Simulation summary

- TaN in P63/mmc, -4.5% biaxial strain in the (0001) plane: r²SCAN+rVV10 D(E) averaged from about 0.2 eV below to about 0.2 eV above EF 0.168 states/eV per atom, mean Fermi velocity ⟨vF⟩ 6.423 10⁵ m/s, strain energy 122.6 meV per atom, average of the two in-plane principal stresses (tension taken as positive) -44.13 GPa
- ZrSnO4 in Cmmm, -2% biaxial strain in the (010) plane: rigid-ion Morse (force field) strain energy 19.75 meV per atom, average of the two in-plane principal stresses (tension taken as positive) -13.37 GPa
- GaAu₆Si₂ in P6̄2m: PET-OMat-S (machine-learned potential) (remark: without LO-TO splitting) highest optical phonon frequency at Γ 188 cm⁻¹
- Co₃Fe in Cmmm, +0.75% uniaxial deformation along [001]: PBEsol volume 10.7 A^3/atom
- WHfO₅ in Pmn2₁: PBEsol calculated band gap Eg 0.99 eV
- HgSr₃ in Fm3̄m: PET-OMAD-S (machine-learned potential) lowest optical-branch frequency at the BZ center (negative for an imaginary mode) 23.35 cm⁻¹
- Ge4SSe3 in Pm, +1% biaxial strain in the (001) plane: LDA directionally averaged hole effective mass (harmonic mean) 0.482 mₑ, strain energy 1.439 meV per atom, average of the two in-plane principal stresses (tension taken as positive) 1.065 GPa
- CsCl-type RhMn, (001) in-plane biaxial strain of -1%: MACE-MPA-0 (machine-learned potential) volume 14.0 A^3/atom [experiment: unstrained RhMn (Pm-3m): volume = 14.10 Å³/atom (diffraction)]